Experimentally, CdSe (P63mc) has a = 4.3, c = 7.007 Å (wurtzite) and a density of 5.6738 g/cm³ (wurtzite, 298 K, X-ray density). With PBEsol, we obtain for wurtzite cadmium selenide a lattice constant a of 4.307 Å, a lattice constant c of 7.030 Å, a density of 5.628 g/cm³, a mean distance to the nearest neighbour of 2.636 Å, a shortest distance from Cd to its first shell of neighbours of 2.636 Å and a longest distance from Cd to its first shell of neighbours of 2.641 Å.
When TaC (Fm-3m) at ambient pressure is measured, a = 4.456 Å. When TaC (NaCl type, Fm-3m) at ambient pressure is measured, the density is 14.5 g/cm³ (X-ray density). Calculations on rock-salt tantalum monocarbide (pressurized to 10 GPa) with PBEsol yield a lattice constant a of 4.400 Å, a density of 15.05 g/cm³, a mean distance to the nearest neighbour of 2.200 Å, a shortest distance from Ta to its first shell of neighbours of 2.200 Å, a longest distance from Ta to its first shell of neighbours of 2.200 Å and a change in volume of -2.711 %.
In the lab, unstrained La2O3 (hP5, P-3m1) shows a = 3.94 Å. In the lab, unstrained La2O3 (hexagonal, P-3m1) shows a density of 6.51 g/cm³ (X-ray). With PBEsol, we obtain for hexagonal lanthanum(III) oxide [P-3m1] (+1% [11-20] uniaxial strain) a lattice constant a of 3.897 Å, a lattice constant c of 6.021 Å, a density of 6.777 g/cm³, a mean distance to the nearest neighbour of 2.413 Å, a shortest distance from O to its first shell of neighbours of 2.351 Å and a longest distance from O to its first shell of neighbours of 2.718 Å.
In the lab, FeAs2 (Pnnm) shows a = 5.3, b = 5.984, c = 2.882 Å (diffraction, on the paper's own axes). In the lab, unstrained FeAs2 (loellingite, Pnnm) shows a density of 7.477 g/cm³ (X-ray density). Calculations on FeAs2 [Pnnm] (-1.5% uniaxial strain along [100]) with PBEsol yield a lattice constant a of 5.172 Å, a lattice constant b of 5.930 Å, a lattice constant c of 2.857 Å, a density of 7.795 g/cm³, a mean distance to the nearest neighbour of 2.324 Å and a shortest distance from As to its first shell of neighbours of 2.324 Å.